* ThOs4B4 in P4_2/n, tetragonal: r²SCAN volume 12.8 Å³ per atom
* AgZnGaTe3 in I-42d, tetragonal: HSE volume 30.2 Å³ per atom
* spinel Lu2MgS4: r2SCAN+rVV10 volume 23.2 Å³ per atom [lab value: volume = 23.44 Å³/atom (diffraction)]
* SrMg2V2O8 in I4_1cd, tetragonal: r²SCAN volume 12.2 Å³ per atom
* Ag2CdSiTe2Se2 in C2: r2SCAN+rVV10 volume 28.1 Å³ per atom
* NiRhAs in P4mm, tetragonal: r²SCAN volume 13.6 Å³ per atom [lab value: NiRhAs (P4/nmm): volume = 12.93 Å³/atom (diffraction)]
* BiGa26N27 in Fm-3m, cubic: r2SCANh volume 9.6 Å³ per atom
* LaTiN2 in Pmmn: r²SCAN volume 14.0 Å³ per atom
* L21 Ni2MnGa: r2SCAN+rVV10 volume 11.9 Å³ per atom
* PaOs in Cmcm, orthorhombic: r²SCAN volume 21.1 Å³ per atom
* orthorhombic strontium plumbate: r²SCAN volume 14.8 Å³ per atom [lab value: volume = 14.54 Å³/atom (diffraction)]
* Zr5SiSb2 in I4/mcm, tetragonal: r2SCAN+rVV10 volume 20.8 Å³ per atom